{"compound": "nitratine (NaNO3)", "space_group": "R-3c", "system": "+0.75% biaxial strain in the (0001) plane", "method": "DFT-PBEsol", "calculated energy gap [eV]": 3.02}
{"compound": "rock-salt cesium chloride", "method": "r²SCAN+D3(BJ)", "calculated energy gap [eV]": 5.53, "experiment": "CsCl (Pm-3m): band gap = 8.1 eV"}
{"compound": "Cd2Bi2S4IBr", "space_group": "#8", "method": "HSE06@PBE", "calculated energy gap [eV]": 2.52}
{"compound": "HfTiO4", "space_group": "I-4m2", "system": "at 5 GPa", "method": "DFT-PBEsol", "calculated energy gap [eV]": 2.25, "experiment": "HfTiO4 (orthorhombic, Pbcn): optical gap = 3.42 eV (film, annealed, indirect allowed transition, XPS Hf:Ti 0.38:0.62, optical absorption)"}
{"compound": "NiAuCu2Sn4", "space_group": "#156", "method": "SCAN", "calculated energy gap [eV]": 0.00}
{"compound": "TiAgAl2", "space_group": "Fm-3m", "method": "LDA (VWN)", "calculated energy gap [eV]": 0.00}
{"compound": "cubic BaZrO3", "space_group": "Pm-3m", "method": "HSE06@PBE", "calculated energy gap [eV]": 4.97, "experiment": "optical gap = 4.76 eV (assuming an indirect gap, at an unstated temperature, from a Tauc plot of transmission, on a single crystal)"}
{"compound": "GdLuO3", "space_group": "#156", "method": "hybrid DFT (HSE06)", "calculated energy gap [eV]": 5.54}
{"compound": "In3Ga2P5", "space_group": "#160", "system": "(0001) biaxial strain, ε = -1.5%", "method": "DFT (LDA)", "calculated energy gap [eV]": 0.57}
{"compound": "SnPbGe2", "space_group": "#115", "system": "biaxially strained by -1.5% in the (110) plane, cell otherwise fixed", "method": "optB86b-vdW", "calculated energy gap [eV]": 0.00}
{"compound": "LiGa3", "space_group": "#221", "method": "DFT (LDA)", "calculated energy gap [eV]": 0.00}
{"compound": "Cd2SSe", "space_group": "#186", "method": "DFT (r2SCAN)", "calculated energy gap [eV]": 1.17}
{"compound": "rubidium auride", "space_group": "#221", "system": "(001) biaxial strain, ε = +0.75%", "method": "HSE06@PBE", "calculated energy gap [eV]": 0.50}
{"compound": "lanthanum yttrium oxide", "space_group": "#156", "method": "DFT (r2SCAN)", "calculated energy gap [eV]": 4.30}
{"compound": "ZrWO5", "space_group": "#107", "system": "using the TiWO5 cell parameters", "method": "DFT (r2SCAN)", "calculated energy gap [eV]": 1.98}
{"compound": "PbZn4S5", "space_group": "#160", "method": "AM05", "calculated energy gap [eV]": 0.64}
{"compound": "WMo7N8", "space_group": "#10", "method": "DFT-PBE", "calculated energy gap [eV]": 0.00}
{"compound": "CaMg14Nb", "space_group": "#187", "system": "(0001) biaxial strain, ε = -0.8%", "method": "DFT-PBEsol", "calculated energy gap [eV]": 0.00}
{"compound": "RuSi", "space_group": "P213", "system": "on the lattice of CoSi", "method": "revTPSS", "calculated energy gap [eV]": 0.24}
{"compound": "skutterudite cobalt triantimonide", "system": "+0.5% uniaxial strain parallel to [111]", "method": "DFT (r2SCAN)", "calculated energy gap [eV]": 0.40, "experiment": "unstrained CoSb3 (skutterudite, Im-3): band gap = 0.03 eV (ultraviolet photoemission spectroscopy)"}
{"compound": "GaAl5P6", "space_group": "#8", "system": "-1.6% uniaxial strain parallel to [010]", "method": "DFT-PBEsol", "calculated energy gap [eV]": 1.31}
{"compound": "wurtzite gallium arsenide", "space_group": "#186", "method": "GW (G0W0@PBE)", "calculated energy gap [eV]": 0.84, "experiment": "GaAs (phase not stated): band gap = 1.42 eV (approximate, undoped)"}
{"compound": "MnAuNiIn", "space_group": "#215", "method": "DFT (LDA)", "calculated energy gap [eV]": 0.00}
{"compound": "indium sulfide", "space_group": "#166", "system": "(0001) biaxial strain, ε = +1.5%", "method": "GW (G0W0@PBE)", "calculated energy gap [eV]": 0.99, "experiment": "unstrained In2S3 (β, I41/amd): band gap = 2.1 eV (indirect)"}